DFT results

crystal	symmetry	case	functional	calculated bandgap energy [eV]	lab value
Ba₂Fe₂O₅ (dibarium ferrite)	P4/mmm, #123	90° spin spiral	PBEsol+U	0.00	-
scheelite-type barium molybdate(VI)	-	-3% uniaxial deformation along [100]	r2SCAN meta-GGA	4.44	unstrained BaMoO4 (scheelite, I41/a): optical gap = 4.5 eV (powder, ball-milled 5 h at 500 rpm, crystallite size 24 nm, UV-Vis absorption)
ZrTaMo2S8	Pmm2	-1% biaxial strain in the (010) plane	rev-vdW-DF2	0.00	-
BiAs₇S₁₂	Pm, #6	+0.8% equibiaxial strain in (010)	HSE06+D3(BJ)	1.58	-
Zr₃Ir₂PdAl₃	P6̄2m, #189	-	r2SCAN meta-GGA	0.00	-
Ti₄InO₃	P6₃/mmc, #194	keeping the Ti₄InN₃ lattice	r2SCAN meta-GGA	0.00	-
Ba3SiAlSn2	Imm2	-	DFT (PBEsol)	0.00	-
Co₇Cu	Fm3̄m, #225	-	PBEsol+SOC	0.00	-
double perovskite tricalcium tungstate	-	-	RS-DDH	5.32	band gap = 3.6 eV (powder, diffuse reflectance)
SrYMg₄Co₂	Amm2, #38	keeping the SrYMg₄Pt₂ lattice	mBEEF	0.00	-
Mg2BeCd2HgTe6	Pm	-	DFT-LDA	0.94	-
SnSc2Se2Te2	C2	Imm2 order	LC-ωPBE	4.25	-
Zr₂TiCN₂	P3m1, #156	shear strain of +3.6% between the [0001] and [11̄00] directions	HSE06 hybrid DFT	0.00	-
BeMgHgSe₃	Cm, #8	-	r2SCAN meta-GGA	1.65	-
MgAg₂SnS₄	P4̄2m, #111	-	HSE06 hybrid DFT	1.63	-
post-aragonite CaCO3	Pmmn	at 2 GPa	HSE06 hybrid DFT	6.30	-
stannite-type CuMn₂InSe₄	I4̄2m, #121	+1% uniaxial deformation along [110]	LC-ωPBE	6.43	-
hexagonal Fe₃Ge	-	+2.4% uniaxial deformation along [0001]	r2SCAN-L	0.00	-
K₂LiAg₃V₂O₈	P4̄, #81	-1% equibiaxial strain in (001)	evGW0@PBEsol	3.50	-
Y₂ZnMnO₆	C2/m, #12	ferromagnetic (110) sheets with alternating magnetization	HSE06 hybrid DFT	3.51	-
La₄InGaN₂	P6̄m2, #187	-	DFT (PBEsol)	0.00	-
kesterite copper zinc tin selenide	-	shear strain of +4.5% between the [100] and [001] directions	HSEsol	0.60	unstrained Cu2ZnSnSe4 (I-4): band gap = 1.0 eV
NaCN (sodium cyanide)	Cc, #9	P = 0.5 GPa	HISS	7.53	-
ordered Sr₀.₅Ca₀.₅N₂	C2, #5	-	vdW-DF3-opt1	0.00	-